We ran DFT (LDA) on PbSiGe2 in No. 8 and found that its ΔHf is 0.2 eV atom⁻¹. When Fe2Ni3(100) surface in No. 12 (film thickness 3.6 Å) is calculated with EAM (force field), the surface energy γ is 1.7 J/m². When a (0001) slab of lithium (~10 Å thick, outermost Li replaced by Sc) is calculated with DFT-PBE, the DOS within ~0.2 eV of EF is 1.359 states/eV per atom. When Ga4PSb3 in No. 38 is calculated with DFT-PBEsol, the ΔHf is -0.1 eV atom⁻¹. When a neutral copper interstitial (Cu_i) in Pb6SSe3Te2 in No. 156 (48 atoms/cell) is calculated with DFT-r2SCAN, the calculated max. energy gap near EF is 0.701 eV and the calculated energy gap between occupied and unoccupied states is 0.000 eV. We ran DFT-PBEsol on a neutral tellurium interstitial (Te_i) in Sb4Te5Se in No. 1 (30 atoms/cell) and found that its calculated energy gap between occupied and unoccupied states is 0.000 eV. When a neutral vacant silicon site (VSi) in SiGe5 in No. 119 (30 atoms/cell) is calculated with GFN1-xTB (tight binding), the calculated energy gap between occupied and unoccupied states is 0.000 eV. When FeCo2Pd3 in No. 8 is calculated with DFT-PBEsol (remark: doubtful), the DOS within ~0.4 eV of EF is 0.973 states/eV per atom and the spin polarisation of the electronic states near the Fermi level is -66.75 %. When antimony on the iridium site (SbIr) (site 2 of 2) in RuIr3O8 in No. 65 (1-in-6 replacement) is calculated with MACE-MPA-0 (machine-learned potential), the ΔE_sub is -1.4 eV. When the (010) surface of Bi3SbSe2Te4 in Cm (8.6 Å film) is calculated with DFT-PBEsol, the surface energy γ is 0.4 J/m². We ran DFT (LDA) on the (010) surface of GeSi2N4 in P21/m (7.5 Å film) and found that its ionization energy is 6.0 eV. We ran DFT-PBE on TiWGe2Si2(110) surface in No. 22 (film thickness 8.2 Å) and found that its work function Φ is 4.2 eV. When the (001) surface of Pt2Mo-type VNi2 in Immm (15.0 Å film) is calculated with r²SCAN+rVV10, the calculated E_gap is 0.0 eV. We ran r²SCAN+D3(BJ) on tellurium on the selenium site (TeSe) in HfSn2S5Se in No. 156 (1-in-4 replacement) and found that its calculated max. energy gap near EF is 0.480 eV and its calculated energy gap between occupied and unoccupied states is 0.480 eV. We ran DFT-PBE on the (11-20) surface of theta-TaN in P-6m2 (5.9 Å film) and found that its average distance from each atom to its closest neighbor is 2.116 Å, its film thickness (nucleus to nucleus) is 4.205 Å and its smallest interatomic separation is 2.058 Å. We ran DFT-PBEsol on aluminum monoxycarbide(11-20) surface in No. 160 (film thickness 6.5 Å) and found that its ionization energy is 5.0 eV. When Ti2Nb2CN3 in I4/mmm is calculated with DFT-r2SCAN (remark: doubtful: it includes the strain energy of another functional's geometry), the mixing energy relative to TiNbN2 and TiNbC2 in the P4/mmm structure is -33.79 meV/atom. When InTiAs2(11-20) surface in No. 156 (film thickness 6.3 Å) is calculated with DFT-PBE, the surface energy γ is 0.4 J/m². We ran DFT (LDA) on LiBGeO4(100) surface in No. 82 (film thickness 6.8 Å) and found that its ionization energy is 7.5 eV. When a neutral Nb vacancy in NbMoSe4 in P-6m2 (24-atom cell) is calculated with rev-vdW-DF2, the DOS within ~0.4 eV of EF is 0.295 states/eV per atom. We ran PW91 on a neutral O vacancy in CuBiOTe in P4/nmm (32-atom cell, from the pure elements) (remark: doubtful: it includes the strain energy of another functional's geometry) and found that its defect formation energy is 3.1 eV. We ran DFT-PBE on Cd3Hg2S4Se in R3m (remark: doubtful: the gap is so narrow that the bands may be crossed or inverted) and found that its calculated E_gap is 0.0 eV. When Cu3Sn in P63/mmc is calculated with PBE+D3(BJ), the DOS within ~0.2 eV of EF is 0.254 states/eV per atom. When W5Mo2 in Fmmm is calculated with DFT-PBE, the DOS within ~0.2 eV of EF is 0.495 states/eV per atom. When β-silicon nitride in No. 176 is calculated with PBE+D3(BJ), the ΔHf is -1.3 eV atom⁻¹. Experimentally, it has a formation enthalpy of -828 kJ/mol (powder, 298.15 K, fluorine combustion calorimetry). When a neutral H interstitial in WN in P3m1 (36-atom cell) is calculated with DFT-r2SCAN, the DOS within ~0.4 eV of EF is 0.584 states/eV per atom. When In4ScAlN6 in Cm is calculated with MACE-MPA-0 (machine-learned potential), the cell volume per atom is 15 Å³/atom. When antimony on the sulfur site (SbS) in 1T-titanium disulfide ((0001)-oriented, in-plane biaxial strain of +1.5%, 1 of 18 sites doped) is calculated with PBE+D3(BJ), the ΔE_sub is 1.9 eV. We ran DFT-r2SCAN on HfZrN2(001) surface in No. 59 (film thickness 16.5 Å) and found that its calculated E_gap is 0.0 eV. When InAlGaSbAs2 in No. 5 is calculated with DFT-r2SCAN, the electron effective mass is 0.05 m0. We ran r²SCAN+D3(BJ) on a 2D sheet of W2SSe2Te in No. 8 (1L) and found that its energy of cleavage is 0.5 J/m². When Ru2PtNi in No. 8 is calculated with DFT-r2SCAN, the DOS within ~0.2 eV of EF is 1.065 states/eV per atom and the Fermi-surface average of vF is 3.708 10⁵ m/s.